Simulation summary

- Au₃KS₂ (C2/m, monoclinic), [001] axis strained uniaxially by +2.25%: rSCAN calculated bandgap energy 1.38 eV
- Cl₃Fe, sheet: LDA (remark: not the ground state) max. atomic spin moment ms 3.755 μ_B
- PdNiSn2 (Pmn21): vdW-DF formation enthalpy -0.19 eV per atom
- cubic perovskite BaO₃Ru (Pm3̄m, cubic), [111] axis strained uniaxially by +2%: PBEsol unit-cell parameter a 3.983 Å, mass density 7.528 g/cm³, average nearest-neighbor distance 2.152 Å, shortest Ba–neighbor distance in the first coordination shell 2.793 Å, maximum distance from Ba to its first-shell neighbors 2.840 Å, mean lateral strain ε_lat -0.549 % [measured: unstrained BaO3Ru (Pm-3m): a = 4.006 Å (powder X-ray diffraction)]
- R8 Si, (0001) plane strained biaxially by -1%: spline MEAM (force field) (remark: doubtful: this method may have relaxed the cell to another structure than the given one) ΔE vs. the undeformed cell 4.103 meV/atom, average in-plane stress (tensile positive) -3.784 GPa
- AlLaO₃ (P3m1, trigonal): rSCAN (remark: doubtful: it includes the strain energy of another functional's geometry) formation enthalpy -3.05 eV per atom [measured: La2Al2O6 (R-3c): formation enthalpy -3588 kJ/mol (298 K)]
- Mn₂MoRu₄Zr (R3̄m, rhombohedral), (0001)-plane biaxial strain: +1.5%, cell clamped out of plane: LDA density of states within about 0.2 eV of the Fermi energy 0.774 states/eV per atom, spin polarization near the Fermi level 56.31 %, max. atomic spin moment ms 3.262 μ_B
- O₃PdSr₂ (Immm, orthorhombic), (100) plane strained biaxially by +0.75%: PBE wavenumber of the lowest-lying optical phonon at the Brillouin zone centre (negative if imaginary) -129.9 cm^-1